DFT results

We ran r²SCAN on Co2AlSi (space group Fm-3m, #225) (+1.6% biaxial strain parallel to (110)) (remark: without LO-TO splitting) and found that its highest optical phonon frequency at Γ is 378 1/cm.
We ran PBEsol on defect chalcopyrite zinc gallium telluride (space group I-4, #82) (remark: without LO-TO splitting) and found that its highest optical phonon frequency at Γ is 214 1/cm.
We ran PBEsol on Mg4SSe3 (space group Pm-3m) (-1.6% uniaxial strain along [110]) (remark: without LO-TO splitting) and found that its highest optical phonon frequency at Γ is 254 1/cm.
When HfZrCu (space group I4mm) is calculated with PBEsol (remark: without LO-TO splitting), the highest optical phonon frequency at Γ is 195 1/cm.
We ran BEEF-vdW on magnesium sulfide (space group P42/mnm, #136) (remark: without LO-TO splitting) and found that its highest optical phonon frequency at Γ is 353 1/cm. Measurements on MgS (Fm-3m) find a highest zone-centre phonon of 240 cm⁻¹ (infrared spectroscopy).
When NiV (space group Pm-3m, #221) is calculated with PET-OMat-S (machine-learned potential) (remark: without LO-TO splitting), the highest optical phonon frequency at Γ is 179 1/cm.
We ran r2SCAN+D3(BJ) on vanadyl arsenate (space group P4/nmm, #129) (in the VPO5 lattice) (remark: without LO-TO splitting) and found that its highest optical phonon frequency at Γ is 1042 1/cm.
We ran PBEsol on Hf2TiTe3H6 (space group Cm) (remark: without LO-TO splitting) and found that its highest optical phonon frequency at Γ is 1324 1/cm.